Calculated properties

crystal  space group  functional  result  lab value
Cl₃CsLi₂  Cmcm, orthorhombic  HSE  computed smallest valence-to-conduction band separation at the same k-point 6.98 eV  -
LiAs3O4Cl2  P21  HSE  computed smallest valence-to-conduction band separation at the same k-point 3.75 eV  -
Cl₆CsP  C2/c, monoclinic  HSE  computed smallest valence-to-conduction band separation at the same k-point 3.27 eV  -
Ga₆Ge₂S₃Si  I-42d, tetragonal  HSE  computed smallest valence-to-conduction band separation at the same k-point 1.81 eV  -
Hf₂O₈SiTi  I-4, tetragonal  HSE  computed smallest valence-to-conduction band separation at the same k-point 5.26 eV  -
FeNiP₂S₂  P2₁/c, monoclinic  HSE  computed smallest valence-to-conduction band separation at the same k-point 0.72 eV  -
S₃SiTl₂  P-1, triclinic  HSE  computed smallest valence-to-conduction band separation at the same k-point 2.94 eV  band gap = 2.6 eV
PdRb₂S₂  Immm, orthorhombic  HSE  computed smallest valence-to-conduction band separation at the same k-point 2.84 eV  -
La₂O₁₅Si₆  R-3c, rhombohedral  HSE  computed smallest valence-to-conduction band separation at the same k-point 6.95 eV  -
Al₃ClGe₃Na₄O₁₂ sodalite  -  HSE  computed smallest valence-to-conduction band separation at the same k-point 6.00 eV  -
FrLaO₂  P6₃/mmc, hexagonal  HSE  computed smallest valence-to-conduction band separation at the same k-point 4.15 eV  -
Hf₂N₂S  P6₃/mmc, hexagonal  HSE  computed smallest valence-to-conduction band separation at the same k-point 2.95 eV  -
antifluorite Li2Se  Fm-3m  HSE  computed smallest valence-to-conduction band separation at the same k-point 4.41 eV; density ρ 2.89 g/cc; ΔE vs. competing phases -326 meV atom⁻¹  density = 2.83 g/cm³ (fluorite, X-ray)
Ga(NH3)H3  R3m  HSE06+D3  computed smallest valence-to-conduction band separation at the same k-point 6.08 eV; density ρ 1.94 g/cc; ΔE vs. competing phases 29 meV atom⁻¹  -
Ca₂CdP₂  Cmc2₁, orthorhombic  HSE  computed smallest valence-to-conduction band separation at the same k-point 2.04 eV; density ρ 3.54 g/cc; ΔE vs. competing phases -46 meV atom⁻¹  optical gap = 1.98 eV (at an unstated temperature, by optical measurements)
MgWO4  P-1  HSE  computed smallest valence-to-conduction band separation at the same k-point 5.02 eV  MgWO4 (wolframite, monoclinic, P2/c): band gap = 4.06 eV